Crystal, Space group, System, Method, Remark, Result, experiment
AlB2-type ZrB₂, -, -, r2SCAN meta-GGA, -, a-axis lattice constant 3.168 angstrom; length of lattice vector c 3.551 angstrom; theoretical density 6.073 g cm⁻³; mean NN distance 2.069 angstrom; average bond length from Zr to its 12 closest atoms 2.549 angstrom, "a = 3.169, c = 3.531 Å (C32 (AlB2 type)), density = 6.17 g/cm³ (AlB2 type)"
CsAsS2, R-3m, -, HSE06 hybrid DFT, -, formation energy -0.43 eV atom⁻¹, -
PtMn₃, R-3m, -, TM, -, average DOS within approximately ±0.4 eV of the Fermi level 1.105 states/eV per atom; spin polarisation of the electronic states near the Fermi level 12.03 %; highest spin moment of any atom 0.835 μ_B, "PtMn3 (phase not stated): ordered moment = 3 μB (for Mn, triangular structure, neutron diffraction)"
ordered PbSe₀.₅Te₀.₂₅S₀.₂₅, Cm, -, optB86b-vdW, -, computed band gap 0.55 eV, -
ordered NaMgSb₀.₅P₀.₅, P4/nmm, 2 + 2 superlattice, PET-OMat-S (machine-learned potential), -, cell volume per atom 24.7 A^3/atom, -
Zr4N3O, Cmmm, -, AM05, -, cell volume per atom 11.9 A^3/atom, -
3C-SiC, F-43m, "+4.5% biaxial strain in the (111) plane, other dimensions held", r2SCAN meta-GGA, -, elastic strain energy 73.55 meV/atom; mean in-plane stress (negative in compression) 22.90 GPa, -
MgRb₂GeTe₄, I-42m, "+1.6% biaxial strain in the (100) plane, other dimensions held", HSE06 hybrid DFT, -, computed band gap 1.66 eV, -
PbSrS₂, P4/mmm, -, PET-OMAD-S (machine-learned potential), -, formation energy referenced to the Fm-3m phases of PbS and SrS -16.09 meV/atom, -
AgAuCaLa, F-43m, on the lattice of SrCaAuAg, WC, -, average DOS within approximately ±0.2 eV of the Fermi level 0.784 states/eV per atom; average band velocity magnitude at E_F 4.346 10⁵ m/s, -
Ti3Ta3C4N2, P4mm, -, PET-OMAD-S (machine-learned potential), -, second-order elastic constant C44 121.5 GPa; Poisson's ratio from the Hill-averaged bulk and shear moduli 0.259; polycrystalline longitudinal sound velocity 6.958 km/s; transverse acoustic velocity v_T in polycrystalline form 3.967 km/s; elastic-constant Debye temperature T_D 603.6 K, -
K3Na3Sb2AsH3, R3, -, SOGGA, -, conduction-band effective mass 0.20 m0, -
ordered Ga₀.₇₅Al₀.₂₅As₀.₅Sb₀.₅, Pmm2, -, HSE06 hybrid DFT, -, computed minimum vertical band gap 0.809 eV, -
ordered Ga₀.₅Al₀.₅N, I-42d, -1.5% biaxial strain in the (001) plane, HSE06 hybrid DFT, -, computed band gap 4.39 eV, -
Zr₂HfBC, C2/c, -, r2SCAN meta-GGA, -, average DOS within approximately ±0.4 eV of the Fermi level 0.446 states/eV per atom; maximum phonon frequency at Γ (simulation cell) 600.9 cm-1; formation energy referenced to the Immm phases of HfZr₂C₂ and HfZr₂B₂ -4.991 meV/atom, -
WZnBa₂O₆, Fm-3m, -, GGA-PBEsol, -, formation energy -2.57 eV atom⁻¹, -
Na₂HOCl, P2₁/m, -, PBEsol+D3, -, formation energy -1.80 eV atom⁻¹, -
ordered InP₀.₇₅Sb₀.₂₅, R3m, -, optPBE-vdW, -, shear modulus (VRH average) 23.69 GPa; Hill-averaged Young's modulus 61.25 GPa; second-order elastic constant C11 84.81 GPa; second-order elastic constant C12 34.14 GPa; second-order elastic constant C13 27.40 GPa; second-order elastic constant C33 95.41 GPa, -
Ir₅TiP, P4/mmm, on the lattice of TiPt5P, HISS, -, computed band gap 0.00 eV, -
AlCd₂LiS₄, I-42m, -, r2SCAN+rVV10+SOC, -, hole effective mass (harmonic mean over directions) 0.557 m0, -
ThMgI₆, P-31m, -, r2SCAN+D3(BJ), -, hole effective mass (harmonic mean over directions) 1.239 m0, -
In₂SrP₂, P6₃/mmc, -, DFT-LDA, -, cell volume per atom 25.2 A^3/atom, "volume = 25.86 Å³/atom (90 K, diffraction)"
Ag₂MgSrSi₂, P-3m1, -, GGA-PBEsol, -, bulk modulus B 69 GPa, -
In3Al2AsSb4, R3m, -, HSE06 hybrid DFT, -, computed band gap 0.31 eV, -
CsGeO6I, P312, -, WC, -, lowest zone-center optical phonon frequency (negative if imaginary) 56.56 cm-1, -
BiMgAu, P3m1, -, r2SCAN meta-GGA, -, formation energy -0.16 eV atom⁻¹, -
HfRhIrSn, F-43m, -, HISS, -, cell volume per atom 16.7 A^3/atom, -
AlZrSr₂O₆, Fm-3m, -, MACE-MPA-0 (machine-learned potential), without LO-TO splitting, highest phonon wavenumber at q = 0 (without LO–TO splitting) 722 cm-1, -
ZrY₂Mg₃, P4/mmm, -, PET-OMAD-S (machine-learned potential), -, bulk modulus B 47 GPa, -
Mo₂WO₈, P-3m1, +3% biaxial strain in the (0001) plane, r2SCAN meta-GGA, -, average DOS within approximately ±0.4 eV of the Fermi level 0.307 states/eV per atom, -
Al₂GaBN₄, I-42m, -2% biaxial strain in the (001) plane, HSE06+BSE, -, refractive index n at 589 nm with electron-hole interaction 2.280, -
Ag₂TeI₄, I4/m, -0.8% biaxial strain in the (100) plane, GGA-PBEsol, -, computed band gap 1.41 eV, -